Relaxed structures from a DFT study of Ta on Zr's site in ZrSiO4 (I41/amd)

They can include metastable forms and reference structures, such as a clean host or a free molecule. Learned potentials proposed many of the starting structures, and made any amorphous part.

A periodic cell (O168Si42TaZr41, atomic moments summing to 0.8 μB), relaxed in r2SCAN:
252
Lattice="-13.2452 0 5.988 -6.6226 -13.2452 0 3.3113 3.3113 14.9701" pbc="T T T"
O -4.538 -8.278 0.325
Si -3.309 -4.966 0.748
O -6.623 -12.8 1.172
O -6.622 -10.361 1.173
O -9.936 -12.81 1.821
O -3.308 -6.184 1.821
O -3.309 -3.746 1.821
Si -6.623 -11.576 2.243
Si -6.622 -4.98 2.244
Zr -3.311 -1.655 2.246
O -7.817 -8.278 2.614
O -5.428 -8.278 2.614
O -5.404 -1.659 2.669
O -1.219 -1.653 2.669
O -12.026 -11.589 3.318
O -7.842 -11.588 3.318
O -7.84 -4.968 3.319
O -5.404 -4.968 3.32
Zr -9.932 -11.588 3.741
Si -6.623 -8.278 3.723
Zr -9.931 -4.968 3.741
Zr -3.312 -4.968 3.742
Si -6.623 -1.657 3.742
O -9.917 -9.495 4.159
O -9.918 -7.062 4.159
O -3.328 -7.061 4.159
O -9.933 -2.876 4.167
O -3.311 -2.875 4.167
O -3.312 -0.436 4.167
O -13.245 -9.497 4.815
O -6.623 -9.496 4.795
O -13.245 -7.058 4.814
O -6.623 -7.06 4.795
O -6.623 -2.875 4.817
O -6.622 -0.437 4.815
O -0.001 -0.436 4.816
Zr -13.244 -11.59 5.239
Zr -6.622 -11.591 5.234
Si -9.929 -8.278 5.235
Zr -13.244 -4.965 5.24
Zr -6.621 -4.965 5.237
Si -9.934 -1.656 5.24
Si -3.312 -1.655 5.239
O -17.773 -11.592 5.664
O -15.335 -11.59 5.664
O -11.152 -11.587 5.662
O -8.713 -11.588 5.664
O -11.151 -4.97 5.663
O -8.712 -4.969 5.664
O -4.531 -4.968 5.664
O -2.093 -4.97 5.663
O -15.345 -8.278 6.313
O -11.151 -8.279 6.306
O -8.711 -8.278 6.309
O -4.536 -8.278 6.31
O -11.153 -1.655 6.312
O -8.714 -1.656 6.312
O -4.531 -1.656 6.312
O -2.092 -1.656 6.312
Si -16.555 -11.591 6.737
Si -9.933 -11.59 6.736
Zr -13.247 -8.277 6.734
Zr -6.623 -8.278 6.731
Si -9.932 -4.969 6.736
Si -3.312 -4.968 6.737
Zr -13.245 -1.653 6.737
Zr -6.622 -1.656 6.739
O -13.245 -10.369 7.161
O -6.624 -10.368 7.155
O -13.246 -6.186 7.16
O -6.62 -6.188 7.158
O -13.245 -3.746 7.161
O -6.62 -3.749 7.163
O -6.622 0.437 7.161
O 0 0.438 7.16
O -16.553 -10.372 7.809
O -9.934 -10.37 7.809
O -9.934 -6.189 7.808
O -3.312 -6.187 7.811
O -9.934 -3.749 7.808
O -3.311 -3.749 7.811
O -9.932 0.435 7.809
O -3.312 0.436 7.809
Si -13.245 -11.589 8.233
Si -6.623 -11.587 8.231
Zr -16.558 -8.278 8.22
Zr -9.934 -8.28 8.232
Zr -3.313 -8.277 8.234
Si -13.245 -4.966 8.233
Si -6.62 -4.97 8.234
Zr -9.933 -1.656 8.234
Zr -3.312 -1.657 8.235
O -14.466 -8.278 8.656
O -12.027 -8.277 8.655
O -7.842 -8.279 8.657
O -5.404 -8.278 8.657
O -12.026 -1.654 8.658
O -7.842 -1.655 8.659
O -5.402 -1.656 8.659
O -1.221 -1.655 8.659
O -18.649 -11.588 9.306
O -14.464 -11.589 9.307
O -12.026 -11.589 9.306
O -14.464 -4.966 9.307
O -12.026 -4.967 9.307
O -7.841 -4.971 9.305
O -5.401 -4.97 9.31
O -1.22 1.658 9.304
O 1.219 1.659 9.304
Zr -16.558 -11.588 9.729
Si -13.246 -8.278 9.729
Si -6.623 -8.278 9.731
Zr -9.934 -4.968 9.729
Zr -3.311 -4.968 9.737
Si -13.245 -1.655 9.73
Si -6.622 -1.656 9.732
Si -0.002 -1.656 9.732
Zr -3.312 1.653 9.731
O -16.573 -9.495 10.148
O -9.935 -9.5 10.155
O -9.935 -7.061 10.155
O -3.312 -7.055 10.158
O -9.935 -2.876 10.155
O -3.312 -2.88 10.158
O -9.934 -0.436 10.155
O -3.312 -0.441 10.161
O -13.246 -9.497 10.802
O -6.621 -9.497 10.804
O -13.247 -7.059 10.802
O -6.622 -7.058 10.803
O -13.246 -2.874 10.804
O -6.622 -2.877 10.803
O -6.62 -0.437 10.805
O -0.003 -0.436 10.805
Si -16.563 -8.278 11.223
Si -9.936 -8.28 11.228
Si -3.312 -8.273 11.233
Zr -13.246 -4.966 11.229
Zr -6.625 -4.967 11.232
Si -9.934 -1.656 11.228
Si -3.312 -1.662 11.232
Zr -6.623 1.655 11.228
Zr -0.001 1.656 11.227
O -17.777 -11.587 11.652
O -15.338 -11.585 11.651
O -11.154 -4.967 11.653
O -8.716 -4.967 11.651
O -4.529 -4.967 11.672
O -2.093 -4.967 11.673
O -4.531 1.653 11.653
O -2.093 1.653 11.652
O 2.091 1.658 11.653
O -15.341 -8.277 12.295
O -11.156 -8.279 12.3
O -8.716 -8.28 12.3
O -4.529 -8.262 12.309
O -11.154 -1.656 12.301
O -8.715 -1.656 12.3
O -4.529 -1.674 12.308
O -2.095 -1.673 12.308
Si -16.557 -11.588 12.725
Zr -13.248 -8.278 12.724
Zr -6.623 -8.277 12.726
Si -9.934 -4.967 12.725
Si -3.311 -4.967 12.744
Zr -13.246 -1.655 12.727
Zr -6.622 -1.657 12.726
Zr -0.001 -1.658 12.726
Si -3.312 1.652 12.726
O -13.246 -10.369 13.149
O -6.624 -10.37 13.149
O -6.622 -6.186 13.148
O -6.622 -3.748 13.148
O -6.624 0.437 13.149
O 0 0.436 13.149
O -13.248 -6.186 13.152
O -13.248 -3.747 13.152
O -16.558 -10.368 13.798
O -9.935 -10.373 13.798
O -9.932 -6.186 13.798
O -9.932 -3.747 13.798
O -9.934 0.438 13.797
O -3.311 0.433 13.799
O -3.311 -6.161 13.854
O -3.312 -3.773 13.854
Zr -9.936 -8.28 14.222
Zr -3.312 -8.275 14.236
Si -13.247 -4.967 14.225
Si -6.61 -4.967 14.223
Zr -9.935 -1.654 14.222
Zr -3.311 -1.659 14.235
Si -6.624 1.656 14.222
Si -0.001 1.656 14.222
O -14.467 -8.278 14.646
O -12.028 -8.278 14.647
O -7.845 -8.279 14.646
O -5.406 -8.28 14.647
O -12.027 -1.654 14.648
O -7.844 -1.654 14.646
O -5.406 -1.653 14.646
O -1.217 -1.653 14.646
O -14.466 -4.967 15.301
O -12.025 -4.967 15.296
O -7.833 -4.967 15.295
O -5.395 -4.967 15.294
O -7.843 1.656 15.295
O -5.404 1.655 15.295
O -1.22 1.655 15.294
O 1.219 1.657 15.294
Si -13.248 -8.278 15.719
Si -6.625 -8.279 15.718
Zr -9.931 -4.967 15.717
Ta -3.311 -4.966 15.718
Si -6.624 -1.654 15.719
Zr -9.935 1.658 15.72
Zr -3.312 1.652 15.719
O -16.557 -9.494 16.149
O -9.935 -9.499 16.144
O -9.933 -7.059 16.143
O -9.932 -2.874 16.143
O -3.31 -2.883 16.144
O -9.934 -0.434 16.144
O -3.311 -0.446 16.141
O -13.249 -9.497 16.793
O -13.248 -7.058 16.791
O -6.626 -7.06 16.791
O -13.246 -2.875 16.792
O -6.625 -2.872 16.791
O -6.624 -0.434 16.791
Si -9.935 -8.279 17.215
Zr -13.242 -4.967 17.221
Zr -6.62 -4.966 17.202
Si -9.933 -1.655 17.216
Zr -6.624 1.657 17.216
O -11.151 -4.967 17.639
O -8.712 -4.966 17.638
O -8.715 1.659 17.642
O -4.53 1.652 17.64
O -15.34 -8.262 18.297
O -11.154 -8.278 18.288
O -11.153 -1.656 18.288
O -8.714 -1.655 18.289
Zr -13.247 -8.276 18.714
Si -9.932 -4.966 18.712
Si -9.935 1.658 18.714
O -13.246 -6.185 19.137
O -13.245 -3.748 19.137
O -6.622 2.875 19.137
O -9.934 0.438 19.786
O -9.935 2.878 19.787
Si -13.258 -4.967 20.212
O -12.024 -1.655 20.634

A periodic cell (O64Si16TaZr15, charge +1), relaxed in HSE06 with forces of up to 0.19 eV/Å left:
96
Lattice="6.6226 -6.6226 5.988 6.6226 6.6226 5.988 -6.6226 -6.6226 5.988" pbc="T T T"
O -1.212 -1.658 2.66
O 1.213 -1.657 2.661
Si 0 -1.657 3.742
Zr 3.311 1.654 3.742
O 3.333 -2.872 4.169
O 3.333 -0.441 4.168
O 0 -2.87 4.824
O 0 -0.444 4.823
Zr 0.001 -4.973 5.233
Si 3.355 -1.656 5.24
O -4.534 -4.961 5.664
O -2.098 -4.968 5.656
O 2.099 -4.968 5.656
O 4.535 -4.961 5.662
O 4.535 1.647 5.663
O 2.098 1.655 5.655
O 2.149 -1.657 6.329
O 4.619 -1.656 6.298
Si -3.313 -4.967 6.736
Si 3.314 -4.966 6.736
Zr 0 -1.653 6.73
Ta 6.623 -1.657 6.739
Si 3.313 1.653 6.735
Zr 6.624 4.966 6.742
O 0.001 -6.186 7.149
O 6.623 -6.13 7.142
O 6.622 2.815 7.143
O 0.001 -3.749 7.155
O 6.624 -3.662 7.173
O 6.623 0.349 7.173
O -3.311 -6.181 7.817
O 3.311 -6.181 7.816
O -3.318 -3.744 7.809
O 3.319 -3.745 7.809
O 3.319 0.431 7.809
O 3.311 2.867 7.815
Zr -3.309 -8.281 8.231
Zr 3.309 -8.28 8.236
Si 0.001 -4.97 8.227
Si 6.623 -4.924 8.232
Zr 3.291 -1.656 8.246
Si 6.623 1.611 8.233
O 5.441 -1.657 8.573
O 7.805 -1.657 8.573
O -1.211 -8.278 8.679
O 1.211 -8.278 8.679
O -1.213 -1.657 8.65
O 1.214 -1.658 8.65
O -1.211 -4.979 9.312
O 1.212 -4.979 9.312
O 5.407 -4.947 9.302
O 7.84 -4.947 9.303
O 5.405 1.634 9.302
O 7.84 1.634 9.302
Zr 3.316 -4.968 9.732
Si 0 -1.657 9.729
Si 6.623 -1.657 9.707
Zr 3.312 1.656 9.73
Zr 9.933 1.655 9.728
Si 0 -8.279 9.752
O 3.322 -2.866 10.147
O 9.923 -2.867 10.147
O 3.322 -0.447 10.147
O 9.923 -0.446 10.148
O 3.291 -9.496 10.157
O 3.29 -7.062 10.157
O 0 -2.869 10.809
O 6.624 -2.868 10.78
O 0 -0.444 10.809
O 6.623 -0.446 10.781
O 0 -9.459 10.888
O 0.001 -7.099 10.888
Zr 0.001 -11.612 11.212
Si 3.268 -8.279 11.228
Zr 6.621 -4.965 11.226
Zr 0 -4.945 11.212
Si 3.314 -1.656 11.234
Si 9.932 -1.657 11.234
O 4.525 -4.967 11.644
O 2.087 -4.975 11.651
O 2.004 -8.279 12.285
O 4.473 -8.28 12.317
O 2.091 -1.656 12.303
O 4.532 -1.656 12.311
O 8.716 -1.656 12.312
O 11.154 -1.656 12.304
Si 3.31 -4.969 12.723
Zr 6.622 -1.657 12.722
O 6.623 -6.186 13.145
O 6.624 -3.748 13.137
O 3.303 -6.191 13.796
O 3.311 -3.755 13.804
Zr 3.333 -8.277 14.234
Si 6.623 -4.965 14.215
O 5.412 -4.956 15.301
O 7.833 -4.956 15.301

A periodic cell (O64Si16TaZr15, net moment 1 μB), relaxed in HSE06:
96
Lattice="6.6226 -6.6226 5.988 6.6226 6.6226 5.988 -6.6226 -6.6226 5.988" pbc="T T T"
O -1.214 -1.654 2.663
O 1.216 -1.654 2.663
Si 0 -1.654 3.742
Zr 3.31 1.656 3.741
O 3.309 -2.869 4.162
O 3.309 -0.439 4.162
O 0.001 -2.869 4.821
O 0 -0.439 4.82
Zr 0 -4.963 5.235
Si 3.32 -1.654 5.241
O -4.523 -4.971 5.658
O -2.092 -4.967 5.66
O 2.093 -4.967 5.66
O 4.524 -4.971 5.658
O 2.093 1.659 5.66
O 4.524 1.662 5.658
O 2.1 -1.654 6.317
O 4.531 -1.654 6.314
Si -3.308 -4.968 6.736
Si 3.309 -4.968 6.736
Zr 0 -1.654 6.738
Ta 6.624 -1.653 6.736
Si 3.309 1.66 6.736
Zr 6.623 4.968 6.733
O 0.001 -6.186 7.154
O 6.623 -6.177 7.154
O 0.001 -3.752 7.163
O 6.623 -3.747 7.157
O 6.623 0.439 7.159
O 6.623 2.869 7.153
O -3.31 -6.185 7.812
O 3.311 -6.184 7.811
O -3.305 -3.753 7.814
O 3.306 -3.753 7.814
O 3.306 0.446 7.814
O 3.31 2.877 7.811
Zr -3.312 -8.277 8.236
Zr 3.313 -8.277 8.237
Si 0 -4.972 8.235
Si 6.623 -4.958 8.23
Zr 3.313 -1.654 8.22
Si 6.623 1.65 8.231
O 5.431 -1.655 8.601
O 7.816 -1.655 8.602
O -1.214 -8.276 8.671
O 1.215 -8.276 8.671
O -1.216 -1.654 8.654
O 1.217 -1.653 8.653
O -1.213 -4.982 9.315
O 1.214 -4.982 9.315
O 5.408 -4.968 9.309
O 7.838 -4.968 9.31
O 5.408 1.661 9.31
O 7.838 1.661 9.31
Si 0.001 -8.277 9.747
Zr 3.313 -4.966 9.73
Si 0.001 -1.654 9.73
Si 6.623 -1.654 9.712
Zr 3.313 1.658 9.73
Zr 9.934 1.659 9.729
O 3.315 -9.492 10.15
O 3.316 -7.061 10.15
O 3.328 -2.868 10.145
O 9.918 -2.868 10.144
O 3.329 -0.44 10.144
O 9.917 -0.44 10.144
O 0 -2.871 10.806
O 6.623 -2.868 10.789
O 0 -0.437 10.806
O 6.623 -0.439 10.788
O 0 -9.469 10.858
O 0 -7.084 10.858
Zr 0.001 -11.586 11.24
Si 3.304 -8.276 11.229
Zr 0.001 -4.967 11.241
Zr 6.623 -4.967 11.223
Si 3.319 -1.654 11.224
Si 9.928 -1.654 11.224
O 2.1 -4.96 11.646
O 4.531 -4.964 11.648
O 2.093 -8.276 12.302
O 4.524 -8.276 12.305
O 2.099 -1.654 12.297
O 4.533 -1.654 12.306
O 8.714 -1.654 12.306
O 11.148 -1.654 12.297
Si 3.314 -4.963 12.724
Zr 6.623 -1.654 12.724
O 6.624 -3.744 13.142
O 6.623 -6.178 13.15
O 3.317 -6.177 13.802
O 3.313 -3.746 13.799
Zr 3.31 -8.277 14.207
Si 6.623 -4.958 14.223
O 5.41 -4.949 15.303
O 7.837 -4.949 15.303

A periodic cell (O64Si16TaZr15, charge -1), relaxed in HSE06:
96
Lattice="6.6226 -6.6226 5.988 6.6226 6.6226 5.988 -6.6226 -6.6226 5.988" pbc="T T T"
O -1.218 -1.659 2.676
O 1.217 -1.659 2.676
Si 0 -1.66 3.75
Zr 3.312 1.653 3.751
O 3.301 -2.873 4.166
O 3.302 -0.445 4.167
O 0 -2.877 4.824
O 0 -0.442 4.825
Zr 0.001 -4.968 5.245
Si 3.305 -1.66 5.252
O -4.515 -4.981 5.664
O -2.089 -4.973 5.671
O 2.089 -4.972 5.672
O 4.515 -4.981 5.663
O 2.088 1.654 5.672
O 4.514 1.665 5.663
O 2.079 -1.66 6.318
O 4.494 -1.661 6.333
Si -3.306 -4.976 6.744
Si 3.306 -4.976 6.744
Ta 6.622 -1.662 6.743
Si 3.306 1.657 6.744
Zr 6.622 4.964 6.736
Zr 0.001 -1.659 6.753
O 0 -6.194 7.167
O 6.623 -6.203 7.17
O 0 -3.764 7.172
O 6.622 -3.788 7.155
O 6.622 0.469 7.153
O 6.623 2.883 7.17
O -3.31 -6.194 7.816
O 3.31 -6.194 7.816
O -3.298 -3.768 7.826
O 3.3 -3.767 7.825
O 3.301 0.448 7.824
O 3.309 2.874 7.817
Zr -3.314 -8.282 8.243
Zr 3.315 -8.282 8.242
Si 0 -4.98 8.248
Si 6.623 -4.977 8.237
Zr 3.324 -1.66 8.209
Si 6.622 1.657 8.237
O 5.417 -1.657 8.638
O 7.828 -1.658 8.637
O -1.215 -8.281 8.673
O 1.215 -8.281 8.673
O -1.218 -1.659 8.666
O 1.219 -1.659 8.666
O -1.217 -4.989 9.321
O 1.218 -4.988 9.321
O 5.408 -4.982 9.322
O 7.838 -4.982 9.321
O 5.408 1.661 9.322
O 7.837 1.661 9.321
Zr 3.312 -4.97 9.737
Si 0 -1.658 9.738
Si 6.623 -1.659 9.724
Zr 3.31 1.652 9.737
Zr 9.934 1.651 9.739
Si 0 -8.281 9.752
O 3.321 -9.496 10.154
O 3.321 -7.068 10.156
O 3.33 -2.875 10.154
O 9.915 -2.876 10.154
O 3.328 -0.442 10.155
O 9.917 -0.442 10.155
O 0.001 -9.488 10.837
O 0.001 -7.076 10.839
O 0.001 -2.877 10.81
O 6.623 -2.875 10.802
O 0.001 -0.44 10.811
O 6.623 -0.445 10.804
Si 3.317 -8.282 11.24
Zr 6.623 -4.973 11.233
Si 3.32 -1.659 11.228
Si 9.925 -1.659 11.228
Zr 0 -11.581 11.267
Zr -0.001 -4.983 11.264
O 2.108 -4.958 11.651
O 4.534 -4.969 11.659
O 2.129 -8.284 12.323
O 4.544 -8.283 12.307
O 2.106 -1.66 12.304
O 4.535 -1.659 12.309
O 8.711 -1.66 12.309
O 11.14 -1.661 12.304
Si 3.317 -4.965 12.732
Zr 6.623 -1.659 12.732
O 6.622 -6.176 13.159
O 6.623 -3.747 13.155
O 3.323 -6.174 13.812
O 3.314 -3.749 13.805
Zr 3.299 -8.282 14.199
Si 6.623 -4.962 14.236
O 5.406 -4.953 15.31
O 7.84 -4.954 15.31

A periodic cell (O64Si16TaZr15, charge -1, net moment 2 μB), relaxed in HSE06 with forces of up to 0.14 eV/Å left:
96
Lattice="6.6226 -6.6226 5.988 6.6226 6.6226 5.988 -6.6226 -6.6226 5.988" pbc="T T T"
O -1.219 -1.662 2.673
O 1.219 -1.661 2.674
Si 0 -1.658 3.743
Zr 3.312 1.65 3.752
O 3.3 -2.868 4.165
O 3.313 -0.442 4.176
O 0 -2.869 4.826
O 0 -0.444 4.822
Zr 0 -4.971 5.234
Si 3.318 -1.661 5.249
O -4.449 -4.973 5.647
O 4.449 -4.974 5.647
O -2.048 -4.975 5.688
O 2.048 -4.975 5.688
O 2.09 1.653 5.676
O 4.516 1.657 5.666
O 2.095 -1.66 6.319
O 4.524 -1.665 6.327
Si -3.28 -4.973 6.746
Si 3.28 -4.974 6.745
Zr 0 -1.662 6.746
Ta 6.623 -1.673 6.728
Si 3.307 1.653 6.75
Zr 6.623 4.981 6.723
O 0 -6.196 7.17
O 6.623 -6.202 7.208
O 0 -3.753 7.174
O 6.62 -3.73 7.209
O 6.625 0.427 7.167
O 6.623 2.866 7.166
O -3.297 -6.189 7.828
O 3.298 -6.19 7.827
O -3.292 -3.761 7.83
O 3.291 -3.762 7.831
O 3.31 0.433 7.817
O 3.312 2.874 7.817
Zr -3.314 -8.284 8.245
Zr 3.314 -8.284 8.246
Si 0 -4.976 8.242
Si 6.623 -4.96 8.246
Zr 3.316 -1.661 8.228
Si 6.623 1.643 8.238
O 5.425 -1.651 8.611
O 7.82 -1.653 8.612
O -1.213 -8.27 8.675
O 1.213 -8.267 8.675
O -1.216 -1.673 8.654
O 1.216 -1.672 8.654
O -1.216 -4.984 9.317
O 1.216 -4.985 9.318
O 5.406 -4.974 9.33
O 7.84 -4.973 9.33
O 5.404 1.653 9.313
O 7.841 1.654 9.314
Zr 3.311 -4.973 9.74
Si 0 -1.686 9.736
Si 6.623 -1.659 9.713
Si 0 -8.247 9.756
Zr 3.298 1.652 9.755
Zr 9.947 1.652 9.754
O 3.322 -9.491 10.153
O 3.312 -7.065 10.164
O 3.327 -2.877 10.159
O 9.919 -2.877 10.159
O 3.335 -0.454 10.15
O 9.911 -0.454 10.15
O 0 -2.914 10.798
O 6.621 -2.873 10.789
O 0 -0.511 10.829
O 6.624 -0.451 10.795
O 0.001 -9.393 10.89
O -0.001 -7.04 10.851
Zr 0 -11.586 11.245
Si 3.305 -8.283 11.237
Zr 6.623 -4.971 11.229
Si 3.32 -1.661 11.234
Si 9.925 -1.661 11.234
Zr 0.001 -4.966 11.255
O 2.107 -4.965 11.654
O 4.534 -4.97 11.665
O 2.099 -8.282 12.315
O 4.528 -8.283 12.307
O 2.106 -1.667 12.311
O 4.536 -1.659 12.311
O 8.709 -1.659 12.311
O 11.14 -1.667 12.311
Si 3.316 -4.969 12.738
Zr 6.623 -1.657 12.73
O 6.623 -6.188 13.144
O 6.623 -3.746 13.137
O 3.313 -6.188 13.806
O 3.31 -3.748 13.805
Zr 3.307 -8.283 14.216
Si 6.623 -4.965 14.219
O 5.391 -4.956 15.265
O 7.855 -4.956 15.265

A periodic cell (O64Si16TaZr15, charge +1), relaxed in DD-RSH-CAM with forces of up to 0.11 eV/Å left:
96
Lattice="6.6226 -6.6226 5.988 6.6226 6.6226 5.988 -6.6226 -6.6226 5.988" pbc="T T T"
O -1.205 -1.657 2.66
O 1.206 -1.657 2.66
Si 0 -1.657 3.741
Zr 3.31 1.652 3.742
O 3.334 -2.866 4.17
O 3.334 -0.447 4.17
O 0 -2.862 4.823
O 0 -0.451 4.823
Zr 0.001 -4.971 5.235
Si 3.36 -1.656 5.239
O -4.527 -4.963 5.663
O -2.106 -4.968 5.656
O 2.106 -4.968 5.656
O 4.527 -4.963 5.663
O 4.527 1.649 5.663
O 2.106 1.655 5.656
O 2.163 -1.656 6.33
O 4.617 -1.656 6.295
Si -3.313 -4.966 6.736
Si 3.313 -4.966 6.736
Zr 0.001 -1.657 6.725
Ta 6.623 -1.656 6.734
Si 3.314 1.653 6.736
Zr 6.623 4.966 6.747
O 0 -6.179 7.148
O 6.623 -6.116 7.141
O 6.623 2.803 7.141
O 0 -3.756 7.157
O 6.623 -3.662 7.177
O 6.623 0.349 7.177
O -3.311 -6.173 7.815
O 3.312 -6.174 7.815
O -3.317 -3.752 7.809
O 3.317 -3.752 7.809
O 3.317 0.439 7.809
O 3.312 2.86 7.815
Zr -3.308 -8.279 8.239
Zr 3.308 -8.279 8.237
Si 0 -4.971 8.227
Si 6.623 -4.92 8.232
Zr 3.293 -1.657 8.244
Si 6.623 1.607 8.232
O -1.205 -1.656 8.65
O 1.206 -1.657 8.65
O 5.452 -1.657 8.572
O 7.794 -1.657 8.572
O -1.204 -8.28 8.68
O 1.205 -8.28 8.68
O -1.202 -4.976 9.313
O 1.203 -4.976 9.313
O 5.414 -4.945 9.302
O 7.832 -4.945 9.302
O 5.414 1.632 9.302
O 7.832 1.632 9.302
Zr 3.313 -4.971 9.729
Si 0 -1.657 9.73
Si 6.623 -1.657 9.708
Zr 3.314 1.657 9.73
Zr 9.932 1.657 9.731
Si 0 -8.279 9.752
O 3.321 -2.859 10.147
O 9.925 -2.859 10.147
O 3.321 -0.454 10.146
O 9.925 -0.454 10.146
O 3.289 -9.488 10.157
O 3.289 -7.07 10.158
O 0 -2.862 10.81
O 6.623 -2.861 10.78
O 0 -0.451 10.81
O 6.623 -0.452 10.78
O 0 -9.451 10.887
O 0 -7.107 10.887
Zr 0 -11.608 11.214
Si 3.264 -8.279 11.228
Zr 0 -4.951 11.214
Zr 6.624 -4.965 11.222
Si 3.314 -1.656 11.232
Si 9.932 -1.656 11.232
O 4.517 -4.968 11.644
O 2.096 -4.973 11.65
O 2.006 -8.279 12.283
O 4.46 -8.279 12.319
O 2.101 -1.657 12.303
O 4.522 -1.657 12.311
O 8.724 -1.657 12.311
O 11.146 -1.656 12.303
Si 3.309 -4.97 12.724
Zr 6.623 -1.656 12.725
O 6.623 -6.179 13.145
O 6.623 -3.757 13.136
O 3.306 -6.183 13.797
O 3.311 -3.763 13.803
Zr 3.33 -8.279 14.233
Si 6.623 -4.965 14.215
O 5.42 -4.959 15.3
O 7.826 -4.959 15.301

A periodic cell (O64Si16TaZr15, net moment 1 μB), relaxed in DD-RSH-CAM:
96
Lattice="6.6226 -6.6226 5.988 6.6226 6.6226 5.988 -6.6226 -6.6226 5.988" pbc="T T T"
O -1.207 -1.654 2.663
O 1.208 -1.654 2.663
Si 0 -1.654 3.742
Zr 3.311 1.656 3.742
O 3.309 -2.862 4.162
O 3.308 -0.446 4.162
O 0.001 -2.861 4.821
O 0.001 -0.446 4.82
Zr 0 -4.963 5.235
Si 3.318 -1.654 5.24
O -4.515 -4.97 5.659
O -2.1 -4.966 5.66
O 2.1 -4.967 5.66
O 4.516 -4.97 5.658
O 2.101 1.659 5.66
O 4.517 1.662 5.658
O 2.106 -1.654 6.317
O 4.52 -1.654 6.314
Si -3.308 -4.968 6.736
Si 3.309 -4.968 6.736
Zr 0 -1.654 6.739
Ta 6.624 -1.653 6.736
Si 3.309 1.66 6.736
Zr 6.623 4.968 6.732
O 0.001 -6.179 7.154
O 6.623 -6.171 7.155
O 0.001 -3.76 7.163
O 6.623 -3.757 7.158
O 6.623 0.449 7.16
O 6.623 2.863 7.154
O -3.31 -6.177 7.812
O 3.311 -6.176 7.811
O -3.306 -3.761 7.813
O 3.307 -3.761 7.813
O 3.307 0.453 7.813
O 3.311 2.869 7.811
Zr -3.312 -8.277 8.236
Zr 3.313 -8.277 8.237
Si 0 -4.972 8.236
Si 6.623 -4.96 8.231
Zr 3.313 -1.654 8.219
Si 6.623 1.652 8.232
O 5.437 -1.655 8.603
O 7.809 -1.655 8.603
O -1.206 -8.276 8.672
O 1.207 -8.276 8.672
O -1.208 -1.654 8.653
O 1.209 -1.654 8.653
O -1.206 -4.981 9.315
O 1.207 -4.981 9.315
O 5.416 -4.968 9.31
O 7.831 -4.968 9.31
O 5.415 1.661 9.31
O 7.831 1.661 9.31
Si 0.001 -8.277 9.748
Zr 3.313 -4.966 9.73
Si 0.001 -1.654 9.73
Si 6.623 -1.654 9.712
Zr 3.313 1.658 9.73
Zr 9.934 1.658 9.729
O 3.315 -9.484 10.15
O 3.316 -7.069 10.149
O 3.327 -2.861 10.145
O 9.919 -2.86 10.145
O 3.328 -0.447 10.145
O 9.919 -0.448 10.145
O 0 -2.863 10.806
O 6.623 -2.861 10.788
O 0 -0.445 10.806
O 6.623 -0.447 10.787
O 0 -9.463 10.857
O 0 -7.091 10.857
Zr 0.001 -11.586 11.241
Si 3.306 -8.276 11.228
Zr 0.001 -4.967 11.242
Zr 6.623 -4.967 11.223
Si 3.319 -1.654 11.224
Si 9.928 -1.654 11.224
O 2.107 -4.961 11.647
O 4.524 -4.964 11.648
O 2.104 -8.277 12.301
O 4.517 -8.277 12.305
O 2.107 -1.654 12.297
O 4.525 -1.654 12.305
O 8.721 -1.654 12.305
O 11.14 -1.654 12.297
Si 3.314 -4.963 12.724
Zr 6.623 -1.654 12.724
O 6.624 -3.751 13.143
O 6.623 -6.17 13.15
O 3.317 -6.17 13.801
O 3.313 -3.754 13.799
Zr 3.311 -8.277 14.206
Si 6.623 -4.958 14.224
O 5.417 -4.95 15.303
O 7.83 -4.95 15.303
